DFT results

1. NbMoN2 (niobium molybdenum nitride) (No. 194): r2SCAN unit-cell parameter a 2.904 Å, c 11.44 Å, volumetric mass density 8.623 g/cm3, mean distance to the closest neighbouring atom 2.200 Å, average distance between N and its 6 nearest neighbours 2.203 Å
2. ordered Cs0.5Rb0.5ZnP (No. 164): r2SCAN unit-cell parameter a 4.088 Å, c 11.28 Å, volumetric mass density 4.182 g/cm3, mean distance to the closest neighbouring atom 2.799 Å, average distance between P and its 3 nearest neighbours 2.360 Å
3. SmAgPb (P63mc): PBEsol unit-cell parameter a 4.888 Å, c 7.385 Å, volumetric mass density 10.11 g/cm3, mean distance to the closest neighbouring atom 2.982 Å, average distance between Sm and its 14 nearest neighbours 3.423 Å
4. chalcopyrite MgSiP2 (I-42d): HSE06 unit-cell parameter a 5.711 Å, c 10.17 Å, volumetric mass density 2.290 g/cm3, mean distance to the closest neighbouring atom 2.320 Å, average distance between P and its 4 nearest neighbours 2.394 Å; vs lab value: a = 5.72, c = 10.11 Å, density 2.296 g/cm³ (chalcopyrite, X-ray)
5. rock-salt MgSe (Fm-3m): r2SCAN unit-cell parameter a 5.472 Å, volumetric mass density 4.186 g/cm3, mean distance to the closest neighbouring atom 2.736 Å, average distance between Mg and its 6 nearest neighbours 2.736 Å; vs lab value: a = 5.45 Å (rock-salt, 298 K), density 4.21 g/cm³ (rock salt)
6. MgCdY6Al4 (P4/mmm), 2 + 2 superlattice: r2SCAN (remark: doubtful: differences from other cells or methods may come from unequal k-meshes, smearings or other settings) unit-cell parameter a 3.625 Å, c 44.70 Å, average distance between Mg and its 14 nearest neighbours 3.439 Å, average distance between Cd and its 14 nearest neighbours 3.413 Å
7. Fe2CoPt2Ni (P4mm): PBEsol unit-cell parameter a 2.636 Å, c 10.79 Å, volumetric mass density 13.73 g/cm3, mean distance to the closest neighbouring atom 2.550 Å, average distance between Co and its 12 nearest neighbours 2.571 Å
8. Ni4Au (Immm): PBEsol unit-cell parameter a 2.610 Å, b 3.418 Å, c 13.21 Å, volumetric mass density 12.17 g/cm3, mean distance to the closest neighbouring atom 2.439 Å, average distance between Ni and its 11 nearest neighbours 2.512 Å
9. Se1 Te2, 2D sheet: HSE06+D3 unit-cell parameter a 4.037 Å, mean distance to the closest neighbouring atom 2.862 Å, thickness d from the bottommost to the topmost atom 3.411 Å
10. zinc-blende mercury selenide (No. 216): PBEsol unit-cell parameter a 6.146 Å, volumetric mass density 7.999 g/cm3, mean distance to the closest neighbouring atom 2.661 Å, average distance between Se and its 4 nearest neighbours 2.661 Å; vs lab value: a = 6.08 Å (zincblende), density 8.266 g/cm³ (tiemannite)
11. Cu2 Ge1 S1 Se2 (No. 36): r2SCAN unit-cell parameter a 11.58 Å, b 6.660 Å, c 6.348 Å, volumetric mass density 5.287 g/cm3, mean distance to the closest neighbouring atom 2.301 Å, average distance between S and its 4 nearest neighbours 2.309 Å
12. PbSnSe2 (lead tin selenide), 2D sheet, two monolayers stacked with a 180° twist, lead above tin: r2SCAN+rVV10 unit-cell parameter a 4.057 Å, mean distance to the closest neighbouring atom 2.799 Å, thickness d from the bottommost to the topmost atom 13.63 Å, distance between the centres of the two layers 8.186 Å
13. ordered Cd0.5Hg0.5As2 (No. 22): r2SCAN unit-cell parameter a 4.748 Å, b 11.39 Å, c 11.43 Å, volumetric mass density 6.587 g/cm3, mean distance to the closest neighbouring atom 2.536 Å, average distance between As and its 4 nearest neighbours 2.589 Å
14. intermetallic TiWMn (No. 107): r2SCAN unit-cell parameter a 2.997 Å, c 9.387 Å, volumetric mass density 11.29 g/cm3, mean distance to the closest neighbouring atom 2.571 Å, average distance between W and its 14 nearest neighbours 2.815 Å
15. ordered Ni2Ge0.5Si0.5 (No. 123): r2SCAN unit-cell parameter a 3.661 Å, c 5.669 Å, volumetric mass density 7.330 g/cm3, mean distance to the closest neighbouring atom 2.290 Å, average distance between Ni and its 9 nearest neighbours 2.481 Å
16. As1 Co2 Te2, 2D sheet, two monolayers stacked with a 180° twist, tellurium above cobalt: r2SCAN+D3(BJ) unit-cell parameter a 3.591 Å, mean distance to the closest neighbouring atom 2.451 Å, thickness d from the bottommost to the topmost atom 14.08 Å, distance between the centres of the two layers 8.775 Å
17. FeWP2 (iron tungsten phosphide) (No. 194): PBEsol unit-cell parameter a 3.251 Å, c 11.26 Å, volumetric mass density 9.725 g/cm3, mean distance to the closest neighbouring atom 2.295 Å, average distance between Fe and its 6 nearest neighbours 2.239 Å
18. chromium nitride (No. 62): r2SCAN unit-cell parameter a 5.076 Å, b 2.701 Å, c 4.737 Å, volumetric mass density 6.750 g/cm3, mean distance to the closest neighbouring atom 1.963 Å, average distance between N and its 6 nearest neighbours 2.022 Å; vs lab value: a = 5.757, b = 2.964, c = 4.134 Å (diffraction, on the paper's own axes); CrN (B1, Fm-3m): density 6.1 g/cm³ (X-ray density)
19. In3GaSe2S2 (Pm): PBEsol unit-cell parameter a 4.477 Å, b 3.962 Å, c 10.63 Å, volumetric mass density 5.604 g/cm3, mean distance to the closest neighbouring atom 2.502 Å, angle β between the conventional lattice vectors a and c 90.31 degrees
20. Ag4SbBi (F-43m): r2SCAN unit-cell parameter a 7.987 Å, volumetric mass density 9.935 g/cm3, mean distance to the closest neighbouring atom 2.986 Å, average distance between Sb and its 16 nearest neighbours 3.348 Å
21. Fe2CuCo2NiGa2 (P-4m2): PBEsol unit-cell parameter a 3.677 Å, c 6.724 Å, volumetric mass density 8.975 g/cm3, mean distance to the closest neighbouring atom 2.482 Å, average distance between Ga and its 12 nearest neighbours 2.527 Å
22. NaScS2 (sodium scandium sulfide) (No. 156): r2SCAN unit-cell parameter a 3.750 Å, c 13.31 Å, volumetric mass density 2.705 g/cm3, mean distance to the closest neighbouring atom 2.663 Å, average distance between Na and its 6 nearest neighbours 2.874 Å
23. ordered GeSe0.5Te0.5, 2D sheet: rev-vdW-DF2 unit-cell parameter a 3.914 Å, mean distance to the closest neighbouring atom 2.679 Å, thickness d from the bottommost to the topmost atom 5.353 Å
24. Nb5Cu (Cmmm): r2SCAN unit-cell parameter a 4.524 Å, b 13.37 Å, c 3.372 Å, volumetric mass density 8.602 g/cm3, mean distance to the closest neighbouring atom 2.761 Å, average distance between Cu and its 14 nearest neighbours 2.976 Å